DFT results

According to PBE, potassium tantalum niobium oxide (K2TaNbO6) (R3m, rhombohedral) has a CBM effective mass of 0.64 m0.
At the r2SCANh level, ZnCr2O4 (Fd-3m) (-1.2% biaxial strain in the (001) plane) (remark: not the ground state) shows a calculated energy gap of 3.5 eV.
According to PBEsol, Li5PS4Cl2 (Amm2, orthorhombic) (biaxially strained by -1% in the (001) plane) has a V/N of 18 Å³/atom.
At the revPBE level, sodium gold selenide (NaAuSe) (P4/nmm, tetragonal) shows a lowest optical phonon frequency at Γ (imaginary shown as negative) of -66.59 cm-1.
According to PBEsol, cadmium mercury telluride (Cd5HgTe6) (P3m1, trigonal) (remark: without LO-TO splitting) has a highest phonon wavenumber at q = 0 (without LO–TO splitting) of 159 cm-1.
According to HSE06@PBE, indium gallium selenide (InGaSe2) (R3m, rhombohedral) has a calculated energy gap of 1.0 eV.
According to rev-vdW-DF2, Ge8SSe7 (Pm) (+3.6% shear strain between [010] and [100]) has a harmonic average of the effective mass of holes over crystal directions of 0.393 m0, a ΔE vs. the undeformed cell of 3.890 meV/atom and a shear stress component of 1.493 GPa.
At the PBE level, the Fe-Co-Pt compound Fe4Co3Pt (Cmmm, orthorhombic) (+2% [010] uniaxial strain) shows a V/N of 12 Å³/atom.
At the PBE0@PBE level, indium gallium nitride (InGa7N8) (P3m1, trigonal) shows a calculated energy gap of 2.8 eV.
According to PBEsol, InBP2 (P3m1) (+3% uniaxial strain along [0001], other dimensions held) has a density of states N(E) averaged over approximately EF ± 0.2 eV of 0.186 states/eV per atom, a mean Fermi velocity ⟨vF⟩ of 4.124 10⁵ m/s, a ΔE vs. the undeformed cell of 11.94 meV/atom and an applied uniaxial stress (σ > 0 for tension) of 6.847 GPa.
At the PBE level, calcium indium germanide (Ca2InGe) (Fmmm, orthorhombic) (same cell size and shape as Ca2CdGe) shows an average nearest-neighbor distance of 3.127 Å and a mean bond length between the In site and its 10 nearest neighbours of 3.214 Å.
At the PET-OMAD-S (machine-learned potential) level, Co2PF (R-3m) shows a K0 of 184 GPa.
At the rev-vdW-DF2 level, WVSeTe3 (P3m1, trigonal) shows an E_f of -0.3 eV atom⁻¹.
According to LDA, hafnium tin oxide (HfSnO4) (Cmmm, orthorhombic) has a CBM effective mass of 0.36 m0.
According to LAK, Sn2Si3Ge5 (I-4m2, tetragonal) has a harmonic average of the effective mass of holes over crystal directions of 0.097 m0.
At the PBE level, indium gallium aluminum oxide (InGa2AlO6) (R3, rhombohedral) (biaxially strained by +0.5% in the (0001) plane) shows a ΔE vs. the undeformed cell of 0.589 meV/atom and a ⟨σ∥⟩ (tension positive) of 2.044 GPa.
According to PBEsol, magnesium zinc oxide (MgZn2O3) (P3m1, trigonal) (biaxially strained by +1.5% in the (0001) plane) has a V/N of 12 Å³/atom.
In the lab, CuGaS2 (I-42d) shows a band gap of 2.4 eV (chalcopyrite, direct). According to revPBE+D3(BJ), chalcopyrite copper gallium disulfide (I-42d, tetragonal) (initial structure: I-42d) has a calculated energy gap of 0.9 eV.
In experiments on LiPb (Pm-3m), the volume is 21.84 Å³/atom (diffraction). According to PBEsol, beta-LiPb has a V/N of 22 Å³/atom.
According to SevenNet-0 (machine-learned potential), magnesium hafnium oxide (MgHf2O5) (Cmcm, orthorhombic) (biaxially strained by -0.5% in the (010) plane) has a V/N of 13 Å³/atom.
According to HSE03, rubidium silver chloride (RbAgCl2) (P-3m1, trigonal) (same cell size and shape as RbAgBr2) has a calculated lowest direct bandgap of 3.712 eV.
According to PBE, Na2SnCl6 (P4/mnc) has a V/N of 29 Å³/atom.
When unstrained MnO2 (rutile, P42/mnm) is measured, the ordered moment is 2.34 μB (for Mn, neutron scattering). At the r2SCAN level, MnO2 (manganese(IV) oxide) (P4_2nm, tetragonal) (+1% [110] uniaxial strain) shows a harmonic average of the effective mass of holes over crystal directions of 1.758 m0, a largest local spin magnetic moment μ_spin of 2.390 μ_B, a ΔE vs. the undeformed cell of 1.310 meV/atom and an applied uniaxial stress (σ > 0 for tension) of 4.540 GPa.
At the PET-OMAD-S (machine-learned potential) level, rubidium gallium oxide (RbGaO2) (Fd-3m, cubic) (pressurized to 5 GPa) shows a V/N of 17 Å³/atom.
According to PBE, Ti4Si3Ge (P2/m) (+2% biaxial strain in the (100) plane) has a V/N of 15 Å³/atom.
At the PBEsol level, Cs2ZrF4Br2 (P4/mmm, tetragonal) (-1% [001] uniaxial strain) shows a calculated energy gap of 0.0 eV.
According to PBE, Fe2Ir3PdNi2 (Pmm2) (remark: not the ground state) has a total magnetic moment per atom of 0.9 μ_B/atom.
At the PET-OMat-S (machine-learned potential) level, SnGeSi2P4 (I-4, tetragonal) shows an elastic modulus C11 of 104.2 GPa, an elastic modulus C12 of 54.06 GPa, an elastic modulus C13 of 27.28 GPa, an elastic modulus C33 of 45.82 GPa and an elastic modulus C44 of 21.05 GPa.
At the PBEsol level, Cd2Hg2STe3 (Pm) (-1.2% biaxial strain in the (100) plane) shows a V/N of 32 Å³/atom.
At the GFN1-xTB (tight binding) level, WSSe (P-3m1) (+2% biaxial strain in the (0001) plane) shows a V/N of 18 Å³/atom.
As measured, MgSO4 (Cmcm) has a volume of 10.96 Å³/atom (4 K, diffraction). According to SevenNet-0 (machine-learned potential), MgSO4 (magnesium sulphate) (Cmcm, orthorhombic) has a V/N of 11 Å³/atom.
According to PBEsol, LiGaW2O8 (P2/c) has a V/N of 11 Å³/atom.